[DFT (LDA)] wurtzite magnesium telluride (space group P6_3mc), with -0.5% equibiaxial strain applied parallel to (0001): theoretical largest Eg near the Fermi energy = 2.064 eV, theoretical HOMO-LUMO energy gap ΔEHL = 2.064 eV; vs lab value: unstrained MgTe (β, wurtzite, P63mc): band gap 3.49 eV (direct)
[DFT-PBEsol] CsRbPb2Sn2O7 (space group P3), neutral tin interstitial, supercell of 26 atoms: theoretical largest Eg near the Fermi energy = 0.888 eV, theoretical HOMO-LUMO energy gap ΔEHL = 0.888 eV
[HSE03] Ge4CoSi11 (space group Cm), middle pair: theoretical largest Eg near the Fermi energy = 0.436 eV, theoretical HOMO-LUMO energy gap ΔEHL = 0.436 eV
[r²SCAN0] Ge4Si (space group C2/m), neutral Si-on-Ge antisite (site 3 of 4), 30-atom cell: theoretical largest Eg near the Fermi energy = 1.632 eV, theoretical HOMO-LUMO energy gap ΔEHL = 1.632 eV; vs lab value: undoped Ge0.8Si0.2 (diamond, random alloy, Fd-3m): band gap 0.85 eV (300 K)
[HSE06@PBE] scheelite-type hafnium germanate, niobium atom occupying a hafnium lattice site, 1 in every 4 substituted: theoretical largest Eg near the Fermi energy = 3.227 eV, theoretical HOMO-LUMO energy gap ΔEHL = 2.304 eV, total spin moment per cell = 1 μB, highest spin moment of any atom = 0.733 μB
[DFT-PBEsol] Mg2TiGeO6 (space group R3), aluminum atom occupying a titanium lattice site, 1 in every 4 substituted: theoretical largest Eg near the Fermi energy = 3.325 eV, theoretical HOMO-LUMO energy gap ΔEHL = 0.000 eV
[r²SCAN+rVV10] rutile-type zirconium oxide: theoretical largest Eg near the Fermi energy = 4.156 eV, theoretical HOMO-LUMO energy gap ΔEHL = 4.156 eV; vs lab value: ZrO2 (phase not stated): band gap 5.6 eV
[HSE06@PBE] La5LuO9 (space group Cm), nitrogen atom occupying an oxygen lattice site (site 2 of 9), doped with 5.56% nitrogen: theoretical largest Eg near the Fermi energy = 2.774 eV, theoretical HOMO-LUMO energy gap ΔEHL = 1.859 eV, total spin moment per cell = 1 μB, highest spin moment of any atom = 0.251 μB
[HSE06@PBE] cadmium(II) chloride (space group C2/m), zinc atom occupying a cadmium lattice site, 1 in every 12 substituted: theoretical largest Eg near the Fermi energy = 4.723 eV, theoretical HOMO-LUMO energy gap ΔEHL = 4.723 eV; vs lab value: undoped CdCl2 (phase not stated): band gap 6.7 eV (35 K, approximate, onset of interband transition above exciton peak, reflectance)
[DFT (r2SCAN)] NaLuO2 (space group I41/amd): theoretical largest Eg near the Fermi energy = 4.966 eV, theoretical HOMO-LUMO energy gap ΔEHL = 4.966 eV
[PBE+D3(BJ)] SnGeS2Se2 (space group Pm), aluminum atom occupying a germanium lattice site, 1 in every 4 substituted: theoretical largest Eg near the Fermi energy = 0.283 eV, theoretical HOMO-LUMO energy gap ΔEHL = 0.000 eV
[HSE03] manganese thiophosphate, neutral phosphorus vacancy in a sheet, supercell of 30 atoms (remark: not the ground state; doubtful: the moment doesn't fit the electron count, so bands are partly filled on this k-mesh): theoretical largest Eg near the Fermi energy = 0.534 eV, theoretical HOMO-LUMO energy gap ΔEHL = 0.505 eV, total spin moment per cell = 24.77 μB, highest spin moment of any atom = 4.164 μB
[DFT-PBEsol] Ge5SnN8 (space group Pm): theoretical largest Eg near the Fermi energy = 1.350 eV, theoretical HOMO-LUMO energy gap ΔEHL = 1.350 eV
[DFT (LDA)] InAlO3 (space group R3c): theoretical largest Eg near the Fermi energy = 2.193 eV, theoretical HOMO-LUMO energy gap ΔEHL = 2.193 eV
[DFT (r2SCAN)] MgCdZn2S4 (space group P3m1), mercury atom occupying a cadmium lattice site, 1 in every 4 substituted: theoretical largest Eg near the Fermi energy = 1.961 eV, theoretical HOMO-LUMO energy gap ΔEHL = 1.961 eV
[r²SCAN+D3(BJ)] Mg2Cd2STe3 (space group Pmm2): theoretical largest Eg near the Fermi energy = 1.588 eV, theoretical HOMO-LUMO energy gap ΔEHL = 1.588 eV
[GLLB-SC] Ge7Si3 (space group R3m), neutral silicon antisite on the germanium site (site 5 of 7), supercell of 30 atoms: theoretical largest Eg near the Fermi energy = 0.647 eV, theoretical HOMO-LUMO energy gap ΔEHL = 0.647 eV
[DFT (LDA)] CdZnSeTe (space group R3m), Bi substituting for Zn, 1 in 7: theoretical largest Eg near the Fermi energy = 0.550 eV, theoretical HOMO-LUMO energy gap ΔEHL = 0.000 eV
[r²SCAN+D4] BAlSbAs (space group P1): theoretical largest Eg near the Fermi energy = 0.244 eV, theoretical HOMO-LUMO energy gap ΔEHL = 0.244 eV
[rev-vdW-DF2] H2CdO2 (space group P-3m1), indium atom occupying a cadmium lattice site, at a (0001) biaxial strain of +1% (ordered structure's axes), site fraction 1/6: theoretical largest Eg near the Fermi energy = 1.179 eV, theoretical HOMO-LUMO energy gap ΔEHL = 0.000 eV; vs lab value: H2CdO2 (P-3m1): band gap 4.45 eV (nanostructure, 40 nm, optical absorption)
[PBE+D4] CsAlBr4 (space group Pnma), neutral Br interstitial, 24-atom cell: theoretical largest Eg near the Fermi energy = 2.788 eV, theoretical HOMO-LUMO energy gap ΔEHL = 0.653 eV
[DFT (r2SCAN)] GeSb2Se2Te2, neutral tellurium vacancy (3-fold site) in a sheet, supercell of 28 atoms: theoretical largest Eg near the Fermi energy = 0.643 eV, theoretical HOMO-LUMO energy gap ΔEHL = 0.643 eV
[HSE06@PBE] GaAlN2 (space group Pmc2_1), neutral aluminum vacancy, supercell of 32 atoms: theoretical largest Eg near the Fermi energy = 2.306 eV, theoretical HOMO-LUMO energy gap ΔEHL = 0.976 eV, total spin moment per cell = 3 μB, highest spin moment of any atom = 0.228 μB
[mBJ] NaLiNb2O6 (space group R3): theoretical largest Eg near the Fermi energy = 3.925 eV, theoretical HOMO-LUMO energy gap ΔEHL = 3.925 eV
[DFT (r2SCAN)] CaHgGeSe3 (space group P-6), Ga substituting for Ge, 1 in 6: theoretical largest Eg near the Fermi energy = 0.754 eV, theoretical HOMO-LUMO energy gap ΔEHL = 0.000 eV
[DFT (r2SCAN)] MgZnSe2 (space group P3m1), indium atom occupying a zinc lattice site, 1 in every 9 substituted (remark: doubtful: the moment doesn't fit the electron count, so bands are partly filled on this k-mesh): theoretical largest Eg near the Fermi energy = 1.746 eV, theoretical HOMO-LUMO energy gap ΔEHL = 0.000 eV
[r²SCAN+rVV10] Ge3N4 (space group I-43d): theoretical largest Eg near the Fermi energy = 1.874 eV, theoretical HOMO-LUMO energy gap ΔEHL = 1.874 eV
[DFT (LDA)] InAl4P3As2 (space group Cm): theoretical largest Eg near the Fermi energy = 1.157 eV, theoretical HOMO-LUMO energy gap ΔEHL = 1.157 eV
[hybrid DFT (HSE06)] GaAl2N3 (space group P3m1), neutral nitrogen vacancy (next to 4 Al), supercell of 24 atoms (remark: doubtful): theoretical largest Eg near the Fermi energy = 2.425 eV, total spin moment per cell = 0.500 μB, highest spin moment of any atom = 0.037 μB; vs lab value: GaAl2N3 (alloy, P63mc): band gap 4.87 eV (film, optical transmittance and reflectance)
[hybrid DFT (HSE06)] In4AlGaN6 (space group Cm): theoretical largest Eg near the Fermi energy = 1.368 eV, theoretical HOMO-LUMO energy gap ΔEHL = 1.368 eV
[DFT (r2SCAN)] AlBN2 (space group R3m), Zn substituting for Al, 1 in 7: theoretical largest Eg near the Fermi energy = 3.528 eV, theoretical HOMO-LUMO energy gap ΔEHL = 0.000 eV
[rVV10] Sn4Ge4Se7Te (space group Pm), neutral selenium vacancy (site 7 of 7), supercell of 32 atoms: theoretical largest Eg near the Fermi energy = 0.690 eV, theoretical HOMO-LUMO energy gap ΔEHL = 0.690 eV